Simulation summary

TaSnS4 (space group P2/m), neutral S monovacancy (V_S) (next to 2 Sn and 1 Ta), supercell of 24 atoms / optB88-vdW / density of electronic states g(E) within roughly 0.4 eV on either side of the Fermi level 0.262 states/eV per atom
Mg4Cd2SSe2Te3 (space group Cm) / GGA-PBE / crystallographic density Dx 4.045 g/cc / average nearest-neighbor distance ⟨dNN⟩ 2.637 Å / lattice parameter along the a axis 16.30 Å / lattice constant b 4.438 Å / unit cell dimension c 10.53 Å / conventional-cell β 105.4 degrees
Al2NP (space group R3m), (11-20) facet, d_slab = 6.9 Å / GGA-PBEsol / average nearest-neighbor distance ⟨dNN⟩ 1.972 Å / film thickness (nucleus to nucleus) 6.323 Å / smallest interatomic separation 1.821 Å
Sr2CuO3 (space group Immm), Y at the Sr position (Y_Sr), 25% Y substitution / GGA-PBE (remark: doubtful) / density of electronic states g(E) within roughly 0.4 eV on either side of the Fermi level 0.249 states/eV per atom
TiNb4AlC2 (space group P-6m2), Pb at the Al position (Pb_Al), on 1 of 4 sublattice sites / GGA-PBEsol (remark: doubtful: the cells may differ in a second way, such as a distortion that only some of them made, so their differences needn't come from the stated change) / ΔE_sub 1.02 eV
AgCu (space group P3m1), (11-20) facet, d_slab = 6.9 Å / PET-OMat-S (machine-learned potential) / specific surface energy 1.00 J/m2
In2S3 (space group Cc) / r²SCAN / calculated largest gap near EF 2.096 eV / calculated occupied-unoccupied gap 2.096 eV; vs measured: In2S3 (I41/amd): band gap = 2.12 eV (powder, optical characterisation)
Nb4FeSe8 (space group C2/m), sheet, 2 layers / LDA (remark: doubtful) / density of electronic states g(E) within roughly 0.2 eV on either side of the Fermi level 0.474 states/eV per atom
SrAuAs (space group Cmcm), (10-10) biaxial strain ε∥ = +3%, ordered-cell indexing / r²SCAN+D3(BJ) / calculated occupied-unoccupied gap 0.000 eV
NaBiCl4 (space group C2/m) / r²SCAN / calculated bandgap 3.05 eV
MgZn3O4 (space group Pm-3m), neutral O vacancy (next to 6 Zn), 32-atom cell / GGA-PBE / average outward movement of the atoms coordinating the defect site -0.070 Å / maximum host-atom displacement Δr_max 0.070 Å
NbSe2 (space group P63/mmc) / LDA (remark: doubtful: it includes the strain energy of another functional's geometry) / formation energy from the elements -0.90 eV/atom